Computed values

Crystal & Space group & System & Functional & Remark & Result & lab value \\
\hline
ordered Hg0.25Zn0.75Te & R3m, No. 160 & - & SG4 & - & theoretical widest gap near the Fermi level 0.412 eV; theoretical gap between filled and empty levels 0.412 eV & - \\
La4Zr3O12 & R-3 & neutral La-on-Zr antisite (site 2 of 2), 38-atom cell & HSE & - & theoretical widest gap near the Fermi level 4.384 eV; theoretical gap between filled and empty levels 0.000 eV; net spin moment of the cell 1 μB; largest spin moment on one atom 0.276 μB & - \\
powellite (calcium molybdate) & - & Lu on the Ca site, sublattice concentration 1/8 & HSE & doubtful: the run may have ended in a false, metastable or unconverged electronic or spin state & theoretical widest gap near the Fermi level 4.081 eV; theoretical gap between filled and empty levels 0.000 eV; largest spin moment on one atom 0.250 μB & undoped CaMoO4 (I41/a): band gap 4.76 eV (single crystal, optical absorption edge) \\
indium monosulfide & Pnnm, No. 58 & - & r²SCAN & - & theoretical widest gap near the Fermi level 1.777 eV; theoretical gap between filled and empty levels 1.777 eV & band gap 1.9 eV (orthorhombic) \\
cesium hexachloroantimonate & R-3, No. 148 & - & GW (G₀W₀@r²SCAN) & doubtful & theoretical widest gap near the Fermi level 4.817 eV & - \\
SrPbHf2O6 & Imm2 & - & r²SCAN & - & theoretical widest gap near the Fermi level 3.998 eV; theoretical gap between filled and empty levels 3.998 eV & - \\
RbK2H2F & I4/mmm, No. 139 & neutral H vacancy, supercell of 30 atoms & GGA-PBEsol & - & theoretical widest gap near the Fermi level 2.284 eV; theoretical gap between filled and empty levels 0.722 eV & - \\
aluminum antimonide & F-43m, No. 216 & Bi on the Al site, sublattice concentration 1/27 & HSE & - & theoretical widest gap near the Fermi level 0.766 eV; theoretical gap between filled and empty levels 0.766 eV & undoped AlSb (F-43m): band gap 1.63 eV (300 K) \\